Computed values

PBEsol run on rock-salt ClLi finished: volume = 16.3 Å³ per atom; vs experiment: volume = 17.00 Å³/atom (diffraction)
B3LYP run on ordered Na₀.₅Li₀.₅Cl (P4/mmm), (001) biaxial strain, ε = -3% finished: calculated smallest direct gap = 7.343 eV
PBEsol run on AgIn2 (I4/mmm), started as Fmmm finished: calculated band gap = 0.00 eV; vs experiment: AgIn2 (C16, I4/mcm): band gap = 0 eV (a metal, no gap)
LDA run on ordered Hf₀.₅Zr₀.₅SeTe, 2D sheet (remark: doubtful) finished: density of states within about 0.2 eV of the Fermi level = 0.214 states/eV per atom